rocksalt CsF (110) surface, 8.4 Å film / LDA / CBM depth below vacuum 0.99 eV
CsCl (110) surface (space group #221), 8.4 Å film / LDA / CBM depth below vacuum 1.22 eV
SiSSe, isolated sheet / r²SCAN (remark: doubtful) / CBM depth below vacuum 5.25 eV
Li$_{2}$O (111) surface (space group #225), 10.6 Å film / LDA / CBM depth below vacuum 1.01 eV
InTe (space group P63/mmc), sheet, 1 layer / PBE+D3 / CBM depth below vacuum 3.69 eV
B$_{2}$NP (11$\bar{2}$0) surface (space group #156), 4.3 Å film / HSE06@PBE / CBM depth below vacuum 4.84 eV
GaN, (10-10) film, about 11 Å thick, with Sc for the outermost Ga / GGA-PBE / CBM depth below vacuum 2.23 eV
HgGeSe$_{2}$ (100) surface (space group #31), 7.8 Å film / GGA-PBE / CBM depth below vacuum 4.93 eV
Zn$_{5}$SSe$_{2}$Te$_{2}$ (11$\bar{2}$0) surface (space group #160), 6.2 Å film / LDA / CBM depth below vacuum 3.89 eV
Si$_{3}$H, isolated sheet, with Br for the outermost H / r²SCAN / CBM depth below vacuum 4.44 eV
Al$_{2}$O$_{3}$ (11$\bar{2}$0) surface (space group #160), 6.0 Å film / LDA / CBM depth below vacuum 3.10 eV; vs measured: Al2O3 (phase not stated): electron affinity 1.92 eV
Si2N2O (space group Cmc21), (110) surface, 18.8 Å film / GGA-PBE / CBM depth below vacuum 2.85 eV
CaHCl (11$\bar{2}$0) surface (space group #194), 5.8 Å film / PW91 / CBM depth below vacuum 1.43 eV
ε-InSe (space group #187), isolated sheet, 1 layer / rSCAN / CBM depth below vacuum 4.34 eV; vs measured: InSe (layered, R3m): electron affinity 4.45 eV (few layers)
rutile-type CaBr$_{2}$ (001) surface, 6.6 Å film / GGA-PBE / CBM depth below vacuum 2.23 eV
rock-salt ScN (space group Fm-3m), (110) surface, 9.5 Å film / LDA / CBM depth below vacuum 3.38 eV